1. γ-PdCl2: HSE06 hybrid DFT calculated band gap 2.09 eV
2. tetragonal Zn2Rh4TiGe [P4/mmm, #123], under biaxial strain of +2% in the (001) plane, other dimensions fixed: MGGAC calculated band gap 0.00 eV
3. Zn2SO4 [P2/c]: HSEsol calculated band gap 3.56 eV
4. tetragonal Co4Sc5Ge [P4/mmm, #123], using the Sc5Co4Sn cell parameters: HSE03 (remark: doubtful: it relaxed to a cell whose proportions differ from the given one's by over 8%) calculated band gap 0.00 eV
5. Al4NP2As [Pmm2]: DFT (PBEsol) calculated band gap 0.00 eV
6. rhombohedral ZrAl2BaO6 [R32, #155]: PBE0@PBE calculated band gap 5.69 eV
7. rhombohedral SnPb3MgTe5 [R3m, #160]: HSE06 hybrid DFT calculated band gap 0.90 eV
8. monoclinic Co2TiHfB6 [C2/m, #12]: HSE06 hybrid DFT calculated band gap 0.00 eV
9. 4H-ZnS [P63mc], +1% biaxial strain in the (11-20) plane: GW (G0W0@r2SCAN) calculated band gap 3.41 eV [experiment: unstrained ZnS (4H, P63mc): band gap = 3.85 eV]
10. monoclinic SnSi5 [P2/c, #13], using the GeSi5 cell parameters: SCAN0 calculated band gap 1.39 eV
11. orthorhombic BAl6P2As5 [Imm2, #44]: HSE06 hybrid DFT calculated band gap 1.45 eV
12. orthorhombic Ag2Se3 [Immm, #71], using the Ag2Te3 cell parameters: DFT (PBEsol) calculated band gap 0.00 eV
13. face-centered cubic Ir, under biaxial strain of +3% in the (110) plane, other dimensions fixed: MS2 calculated band gap 0.00 eV [experiment: unstrained Ir (Fm-3m): band gap = 0 eV (a metal, no gap)]
14. orthorhombic GeH4 [Cmcm, #63]: HSE06 hybrid DFT calculated band gap 0.00 eV
15. monoclinic C4H10Se [P21, #4], under 4 GPa: rVV10 calculated band gap 3.10 eV
16. Sc3InS6 [Cmc21]: HSEsol calculated band gap 2.56 eV
17. tetragonal AlIr2Mn [P4/mmm, #123]: r2SCAN meta-GGA calculated band gap 0.00 eV
18. KLaTi2O6 [P4/mmm]: r2SCAN meta-GGA calculated band gap 2.27 eV
19. orthorhombic Ir3Ru2NiBa3As6 [F222, #22], +2.4% equibiaxial strain in (100): r2SCAN meta-GGA calculated band gap 0.00 eV
20. orthorhombic BiGaO4 [Cmmm, #65]: DFT (PBEsol) calculated band gap 0.00 eV
21. tetragonal Sc4InN5 [I4/m, #87]: DFT-LDA calculated band gap 0.87 eV
22. InMoW2Se3 [P21/m]: HSE06 hybrid DFT calculated band gap 0.00 eV
23. monoclinic Sn3PbAg2Ca2 [Cm, #8], under 0.5 GPa: DFT (PBEsol) calculated band gap 0.00 eV
24. trigonal Co7Ag2Ru3 [P3m1, #156]: PBEsol+DMFT calculated band gap 0.00 eV